| Compound | Space group | System | Theory | Remark | Result | measured |
|---|---|---|---|---|---|---|
| tetragonal ZnLi2SiTe4 | I-42m | - | PET-OMAD-S (machine-learned potential) | - | formation energy per atom -0.47 eV/atom | - |
| cubic PtV | Pm-3m | - | DFT-r2SCAN | - | DOS near E_F (about ±0.2 eV) 1.238 states/eV per atom; maximum atom-resolved spin moment 2.156 μ_B | - |
| SiO2 | C2221 | at 2 GPa | DFT-PBEsol | - | atomic volume 13.9 Å³/atom | SiO2 (C2221) at ambient pressure: volume 15.08 Å³/atom (diffraction) |
| triclinic Cd4MgSe4S | P1 | - | PBEsol+D3(BJ) | - | computed band-gap energy 0.90 eV | - |
| CdCuAg4 | C2/m | - | HISS | - | lowest optical-branch frequency at the BZ center (negative for an imaginary mode) 62.90 cm^-1 | - |
| rhombohedral IrMn3Hf2 | R-3m | under biaxial strain of -3% in the (11-20) plane | DFT-r2SCAN | not the ground state; without LO-TO splitting | highest phonon wavenumber at q = 0 (without LO–TO splitting) 376 cm^-1 | - |
| MgTl2Se4 | R-3m | - | HSE06+D3(BJ) | without LO-TO splitting | highest phonon wavenumber at q = 0 (without LO–TO splitting) 268 cm^-1 | - |
| tetragonal Ga2ZnCuSr | I-4m2 | - | PET-OMAD-S (machine-learned potential) | - | elastic stiffness coefficient c44 22.71 GPa; Poisson's ratio ν_H in the Hill approximation 0.304; isotropic aggregate V_P 3.936 km/s; polycrystalline transverse sound velocity 2.087 km/s; θ_D from elastic constants 260.0 K | - |
| ScCoH6 | R-3m | - | DFT-r2SCAN | - | hole effective mass (harmonic mean over directions) 0.232 mₑ | - |
| tetragonal Al2InLi3Te6 | I-4 | - | DFT-r2SCAN | - | average electron effective mass 0.65 mₑ | - |
| monoclinic MoRe2S5Se | Cm | - | rVV10 | - | atomic volume 19.0 Å³/atom | - |
| tetragonal Ni2YSi2 | I4/mmm | under biaxial strain of +2% in the (110) plane | DFT-r2SCAN | - | lattice parameter along the a axis 3.955 Å; length of lattice vector c 9.680 Å; ρ_calc 5.761 g cm⁻³; mean NN distance 2.444 Å; minimum first-shell distance around Ni 2.302 Å; longest Ni bond length in the first coordination shell 2.302 Å | unstrained Ni2YSi2 (I4/mmm): a = 3.963, c = 9.544 Å (powder X-ray diffraction) |
| cubic AuNaTe | F-43m | - | optB88-vdW | - | atomic volume 26.3 Å³/atom | AuNaTe (P63/mmc): volume 25.54 Å³/atom (diffraction) |
| hexagonal W2N | P6_3/mmc | - | DFT-PBEsol | - | DOS near E_F (about ±0.2 eV) 0.622 states/eV per atom; isotropically averaged Drude plasma energy 5.540 eV; in-plane Drude plasma frequency 5.386 eV; unscreened plasma frequency along c 5.837 eV; ρ_0λ averaged over transport directions 8.010 10⁻¹⁶ Ω m²; bulk resistivity × MFP, basal plane 8.429 10⁻¹⁶ Ω m² | - |
| NiCu2Sn | Amm2 | on the lattice of AgCu2Sn | PBEsol+DMFT | - | largest screened d-shell local moment in the paramagnetic phase 0.144 μ_B; highest instantaneous on-site magnetic moment of the d electrons 0.987 μ_B; quasiparticle mass enhancement 1.425 | - |
| cubic Ir2Si | Fm-3m | - | RPA@r2SCAN | - | formation energy per atom -0.39 eV/atom | - |
| rhombohedral BiGa2As | R3m | - | DFT-PBEsol | without LO-TO splitting | highest phonon wavenumber at q = 0 (without LO–TO splitting) 238 cm^-1 | - |
| tetragonal GeSe2 | I4/mcm | - | DFT-HSE06 | without LO-TO splitting | highest phonon wavenumber at q = 0 (without LO–TO splitting) 276 cm^-1 | - |
| monoclinic Ga4MgO7 | C2/c | pressure: 3 GPa | DFT-PBEsol | without LO-TO splitting | highest phonon wavenumber at q = 0 (without LO–TO splitting) 788 cm^-1 | - |
| AgCuAlTe3 | P1 | - | MS-PBEl | doubtful: it includes the strain energy of another functional's geometry | formation energy per atom -0.24 eV/atom | - |
| chi-Co3W | - | under biaxial strain of +3% in the (10-10) plane | r2SCAN+rVV10 | - | net magnetization 0.50 μB/atom | - |
| orthorhombic PtV5 | Cmmm | - | DFT-PBEsol | without LO-TO splitting | highest phonon wavenumber at q = 0 (without LO–TO splitting) 297 cm^-1 | - |
| orthorhombic Hg3K3Rb3TeSe2 | Imm2 | - | DFT-PBEsol | - | ω_max(Γ) of the simulation cell 123.0 cm^-1; excess enthalpy over a mechanical mixture of F-43m RbKHgTe and F-43m RbKHgSe -1.518 meV per atom | - |
| hexagonal Ta2SrCa3O9 | P6_3/m | - | DFT (LDA) | - | computed band-gap energy 4.49 eV | - |
| Sr2ZnSi3 | Cm | on the lattice of Sr2ZnAl3 | DFT-HSE06 | - | computed band-gap energy 0.00 eV | - |
| rhombohedral AlBAs2 | R3m | pressure: 20 GPa | DFT-r2SCAN | without LO-TO splitting | highest phonon wavenumber at q = 0 (without LO–TO splitting) 754 cm^-1 | - |
| trigonal Cu2ScCaGe2 | P-3m1 | - | LAK | - | formation energy per atom -0.53 eV/atom | - |
| trigonal Nb2LuK3O8 | P-3m1 | - | HSE06+BSE | doubtful | binding energy E_b of the lowest-energy direct exciton 1.959 eV; lowest dipole-allowed exciton energy 4.127 eV; refractive index at 589 nm including excitonic effects 1.853 | - |
| In4LaCd | P4/mmm | - | PET-OMAD-S (machine-learned potential) | - | atomic volume 25.7 Å³/atom | - |
| rhombohedral Ni2Ti2GeSi | R3m | - | PET-OMat-S (machine-learned potential) | - | elastic stiffness coefficient c44 83.82 GPa; Poisson's ratio ν_H in the Hill approximation 0.259; isotropic aggregate V_P 6.705 km/s; polycrystalline transverse sound velocity 3.822 km/s; θ_D from elastic constants 515.2 K | - |
| trigonal Al10TaNb | P312 | - | PET-OMat-S (machine-learned potential) | - | G_H 77.13 GPa; aggregate Young's modulus Y (VRH) 186.4 GPa; elastic stiffness coefficient c11 190.8 GPa; elastic stiffness coefficient c12 53.92 GPa; elastic stiffness coefficient c13 64.83 GPa; elastic stiffness coefficient c33 212.7 GPa | - |
| Na4RaP2 | R-3m | - | DFT-PBEsol | without LO-TO splitting | highest phonon wavenumber at q = 0 (without LO–TO splitting) 239 cm^-1 | - |